First-principles data

Task: estimate the LAK result for hexagonal WMoCo6 [P-6m2] (at 20 gigapascals) (remark: doubtful).
Answer: net magnetization 0.49 μB/atom

Task: estimate the PBEsol result for cubic Fe3Sn [Fm-3m].
Answer: net magnetization 1.64 μB/atom
Experiment gives Fe3Sn (P63/mmc) a net moment of 1.7 μB/atom (at 2 K, by SQUID magnetometry, on a single crystal).

Task: estimate the r²SCAN+rVV10 result for double perovskite Sr2NiMoO6 [I4/m] (+3% uniaxial deformation along [100], cell otherwise fixed).
Answer: net magnetization 0.20 μB/atom

Q: What does PBE give for tetragonal YMn2Ge2C [P4/mmm] (ferromagnetic order)?
A: The net magnetization is 0.22 μB/atom.

Task: estimate the PBE result for CuMn2BiTe4 [Cm] (+4.5% biaxial strain in the (010) plane, other dimensions held).
Answer: net magnetization 1.25 μB/atom

Q: What does PBE+rVV10L give for 1T-VTe2 [P-3m1]?
A: The net magnetization is 0.23 μB/atom.

Task: estimate the PBEsol result for cubic NiZn3 [Pm-3m] (in the unit cell of NiPt3).
Answer: net magnetization 0.00 μB/atom

Task: estimate the PBE result for monoclinic PtFe5 [C2/m] (in the unit cell of PtNi5).
Answer: net magnetization 2.11 μB/atom

Q: What does PBEsol give for hexagonal YMn3V3Ge6 [P6mm] (in the unit cell of YMn3Nb3Ge6)?
A: The net magnetization is 0.50 μB/atom.

Task: estimate the HSE06 result for a 2D sheet of TiPbPBr.
Answer: net magnetization 0.26 μB/atom

Task: estimate the PBEsol result for orthorhombic FeNi [Pmmn].
Answer: net magnetization 1.55 μB/atom
As measured, Fe0.5Ni0.5 (alloy, Fm-3m) has a saturation moment per atom of 1.69 μB (experimental value quoted from Swartzendruber et al.).

Task: estimate the PBEsol result for hexagonal MnSe [P63/mmc] (in the unit cell of NiSe).
Answer: net magnetization 1.38 μB/atom